DFT results

* BaAl2Sn2 (space group P4/nmm, No. 129): r²SCAN volume 27.6 Å³ per atom
* CuAu3Ga (space group P-1, No. 2): r²SCAN volume 15.9 Å³ per atom
* Ho2Ni2In (space group Cmmm, No. 65): r²SCAN volume 19.8 Å³ per atom
* CaNi2RhB (space group P4/mmm): r²SCAN volume 13.1 Å³ per atom
* Hg2CdBr6 (space group C2/m, No. 12): r2SCAN+rVV10 volume 31.0 Å³ per atom
* Cs2HgSnCl6 (space group Fm-3m, No. 225): r2SCAN+rVV10 volume 31.3 Å³ per atom
* Sc2CoAg (space group P4/mmm, No. 123): r²SCAN volume 17.8 Å³ per atom
* Sc5TiPt6 (space group Immm, No. 71): r²SCAN volume 17.5 Å³ per atom
* NaSi2P3 (space group C2, No. 5): r²SCAN volume 20.8 Å³ per atom
* DyWO4Br (space group P-1, No. 2): r²SCAN volume 17.8 Å³ per atom
* MoPd3Cu2 (space group P4/mmm, No. 123): r²SCAN volume 13.8 Å³ per atom
* half-Heusler titanium nickel stannide: r²SCAN volume 17.2 Å³ per atom [lab value: volume 17.44 Å³/atom (diffraction)]
* Sc6As2SeS3 (space group C2/m, No. 12): r²SCAN volume 19.1 Å³ per atom
* Ca2TaIr3 (space group P63/mmc, No. 194): r²SCAN volume 18.6 Å³ per atom
* Ba2Mg3Pt2 (space group C2/m, No. 12): r²SCAN volume 26.6 Å³ per atom
* CsCuPS4 (space group I4/mcm, No. 140): r2SCAN+rVV10 volume 31.0 Å³ per atom